Experimentally, Ba5In4Te4S7 (Imm2) has a volume of 31.43 Å³/atom (293 K, diffraction). Calculations on Ba5In4Te4S7 in Imm2 with GGA-PBE yield a volume of 32.8 Å³ per atom. With r²SCAN+rVV10, we obtain for rubidium lead selenide (Rb₂Pb₂Se₃) in I2₁3, no. 199 a volume of 38.4 Å³ per atom. Calculations on Ba₃Si₂O₇ in C2/m, no. 12 with HSE yield a volume of 15.9 Å³ per atom. With r²SCAN+U, we obtain for cobalt orthogermanate in Imma, no. 74 a volume of 10.1 Å³ per atom. With r²SCAN+D3, we obtain for (Cl2O2)(BrCl)2 in C2 a volume of 27.9 Å³ per atom. Calculations on NaFe(PO₄)(OH) in P1̄, no. 2 with r²SCAN+U yield a volume of 10.4 Å³ per atom. Calculations on potassium nickel phosphide (KNi₂P₂) in I4/mmm, no. 139 with r²SCAN+rVV10 yield a volume of 18.1 Å³ per atom. Calculations on LiHB₂O₄ in P1, no. 1 with r²SCAN0 yield a volume of 7.0 Å³ per atom.